Simulation summary

oP10-B4Fe, (010) face, 10.5 Å thick film by GGA-PBEsol (remark: doubtful) → work function 5.8 eV
MoO2-type O2Tc, (010) face, 7.1 Å thick film by GGA-PBEsol → work function 5.7 eV
hexagonal MgPb3 (P-6m2), (11-20) face, 7.0 Å thick film by optB88-vdW → work function 3.5 eV
ThCr2Si2-type BaRh2As2 (I4/mmm), (101) surface, 11.5 Å film by r²SCAN → work function 4.1 eV
rhombohedral Pb3Si5 (R3m), (11-20) face, 10.7 Å thick film by GGA-PBE → work function 4.5 eV
trigonal CuNiSb2 (P-3m1), (11-20) face, 8.1 Å thick film by GGA-PBEsol → work function 4.6 eV
orthorhombic InSe (Pnnm), (010) face, 16.6 Å thick film by GGA-PBEsol → work function 4.3 eV [experiment: InSe (R3m): work function 4.5 eV ((001) face, XPS secondary-electron cutoff)]
rhombohedral GaInN2 (R-3m), (11-20) face, 6.3 Å thick film by PBE+D3(BJ) → work function 4.5 eV
bcc Mo, (111) face, 5.4 Å thick film by GGA-PBEsol → work function 4.1 eV [experiment: work function 4.55 eV (bcc, single crystal, (111) face)]
hexagonal HfSe (P-6m2), (11-20) face, 8.7 Å thick film by LDA → work function 3.9 eV
Co2Pd, (110)-oriented film, t_film ≈ 7 Å, surface ∥ parent {100}_cubic, outermost Pd → Ag by GGA-PBEsol → work function 4.8 eV
trigonal SeSiZn3 (P3m1), isolated sheet, 2L by r2SCAN+rVV10 (remark: doubtful) → work function 4.7 eV
orthorhombic AuCuSn8 (C222), (010) face, 5.8 Å thick film by GGA-PBEsol → work function 3.8 eV
GeZr, (10-10)-oriented film, around 10 angstroms thick, outermost germanium swapped out for silicon by rev-vdW-DF2 → work function 4.6 eV
Sb2SnTe4, substitutional phosphorus impurity at the tellurium site (6-fold site) in a sheet, doped with 6.25% phosphorus by GGA-PBE (remark: doubtful) → work function 5.0 eV
trigonal STeTi (P3m1), isolated sheet, 2L by rVV10 (remark: doubtful) → work function 5.2 eV